Computed values

r2SCAN run on Bi2CrInO6 in R3 finished: minimum optical phonon frequency ω_min at the Γ point (imaginary modes negative) = 77.44 cm⁻¹
PBEsol run on LuAlCO in R-3m finished: conduction-band effective mass = 0.35 m_e
HISS run on TaN in P-62m finished: density of states within about 0.4 eV of the Fermi energy = 0.065 states/eV per atom
PET-MAD-S 1.6 (machine-learned potential) run on La6As2SbBi3 in C2/m, monoclinic finished: heat of formation = -1.48 eV atom⁻¹
PBEsol run on lead germanide PbGe5 in P-4m2, tetragonal finished: atomic volume = 25.7 Å³/atom
PBEsol run on Sr3Na3P2Sb in P-62m, hexagonal finished: heat of formation = -0.81 eV atom⁻¹
HSE06 run on cadmium zinc telluride Cd2ZnTe3 in P3m1, trigonal, (0001) in-plane biaxial strain of +1%, no out-of-plane cell relaxation finished: calculated energy gap = 1.50 eV
HSE06 run on PbLaO2Br in I4mm, tetragonal, biaxial ε∥ = -1%, (001) plane finished: calculated Eg (direct) = 4.255 eV
PBEsol run on Pd-Ag-Au compound Pd4Ag3Au in R-3m, rhombohedral finished: elastic stiffness coefficient c33 = 272.1 GPa, elastic stiffness coefficient c44 = 46.54 GPa, maximum zone-centre vibrational frequency of the computational cell = 213.5 cm⁻¹, formation energy referenced to the R-3m phases of PdAg and PdAu = -11.20 meV atom⁻¹, isotropic Poisson ratio (VRH) = 0.350, longitudinal sound speed in the polycrystalline material = 4.374 km/s
MACE-MPA-0 (machine-learned potential) run on Ca4AsSbO in I4mm, -0.8% biaxial strain in the (100) plane finished: minimum optical phonon frequency ω_min at the Γ point (imaginary modes negative) = 78.28 cm⁻¹
HSEsol run on lithium zirconium selenide LiZrSe2 in P-3m1, trigonal, +1.5% strain along [0001], no Poisson relaxation finished: calculated energy gap = 0.00 eV
MACE-MPA-0 (machine-learned potential) run on Ge6S5Se in P-3m1, trigonal finished: atomic volume = 20.7 Å³/atom
SevenNet-0+D3(BJ) (machine-learned potential) run on rubidium sodium thallium iodide Rb2NaTlI4 in P2/m, monoclinic finished: minimum optical phonon frequency ω_min at the Γ point (imaginary modes negative) = 22.26 cm⁻¹
PBEsol run on magnesium germanium nitride in R-3m, rhombohedral, -1% uniaxial strain parallel to [11-20] (remark: doubtful) finished: isotropic average of the lattice thermal conductivity tensor at 300 K = 19.40 W/mK, c-axis lattice thermal conductivity at 300 K = 15.77 W/mK
MACE-MPA-0 (machine-learned potential) run on Sr2OsRuFe2Si4 in C222 (remark: not the ground state) finished: Voigt–Reuss–Hill shear modulus = 56.64 GPa, Hill-averaged Young's modulus = 135.6 GPa, isotropic Poisson ratio (VRH) = 0.197, longitudinal sound speed in the polycrystalline material = 4.849 km/s, polycrystalline shear wave velocity = 2.978 km/s, elastic-constant Debye temperature TD = 373.7 K
PBEsol run on Ta3GaC in Cmcm finished: minimum optical phonon frequency ω_min at the Γ point (imaginary modes negative) = 90.95 cm⁻¹
HSE06 run on Ca3YPt4Cd2 in C2 finished: heat of formation = -0.94 eV atom⁻¹
HSE12s run on GaIn4As3Sb2 in R3m, rhombohedral, pressurized to 3 GPa finished: calculated energy gap = 0.00 eV
MACE-MPA-0+D3(BJ) (machine-learned potential) run on GeCu2O4 in C2/c, +2.4% uniaxial strain along [100], other dimensions held finished: minimum optical phonon frequency ω_min at the Γ point (imaginary modes negative) = 101.4 cm⁻¹
r²SCAN+D3(BJ)-ATM+SOC run on In4NSb2As in Pm, monoclinic finished: calculated energy gap = 0.00 eV
PET-OMat-S+D3(BJ) (machine-learned potential) run on MgAl2Se4 in P-42m finished: minimum optical phonon frequency ω_min at the Γ point (imaginary modes negative) = 78.19 cm⁻¹, isotropic average of the lattice thermal conductivity tensor at 300 K = 9.734 W/mK, κ_lat ⊥ c at 300 K = 11.48 W/mK, c-axis lattice thermal conductivity at 300 K = 6.246 W/mK, lattice thermal conductivity (κxx + κyy + κzz)/3 at 300 K with one isotope per element = 10.16 W/mK
HSE06 run on tantalum niobium carbide Ta5NbC4 in P4/m, tetragonal, pressurized to 6 GPa finished: density of states within about 0.2 eV of the Fermi energy = 0.312 states/eV per atom
HSE06 run on Zr2Cr3Ir in R-3m finished: calculated energy gap = 0.00 eV
LDA run on HfSiO4 in I-4m2 (remark: doubtful: it includes the strain energy of another functional's geometry) finished: heat of formation = -3.23 eV atom⁻¹ [measured: HfSiO4 (I41/amd): formation enthalpy = -2050 kJ/mol (powder, 298 K, drop solution calorimetry)]
PET-MAD-S 1.6+D3(BJ) (machine-learned potential) run on CdHg3O4 in Pm (remark: without LO-TO splitting) finished: highest optical phonon frequency at Γ = 587 cm⁻¹
PBEsol run on IrCu2Zn in I4/mmm finished: calculated energy gap = 0.00 eV
mBEEF run on iridium nitride Ir4N in Pm-3m, cubic finished: density of states within about 0.2 eV of the Fermi energy = 1.335 states/eV per atom
AM05 run on Mn-Fe compound Mn3Fe5 in R32, rhombohedral finished: total magnetic moment per atom = 2.39 μB/atom
PBEsol run on vanadium ruthenium silicide V5RuSi2 in P-4m2, tetragonal finished: heat of formation = -0.63 eV atom⁻¹
PET-OMat-S (machine-learned potential) run on MgZn2S2Se in Imm2 (remark: without LO-TO splitting) finished: highest optical phonon frequency at Γ = 354 cm⁻¹
HSE06 run on CdBe2STe2 in C222 finished: minimum optical phonon frequency ω_min at the Γ point (imaginary modes negative) = 35.59 cm⁻¹
SOGGA run on francium bismuth chloride FrBiCl6 in R-3, rhombohedral (remark: doubtful) finished: mean electronic dielectric constant ε∞ = 3.889, n∞ (orientational average) = 1.972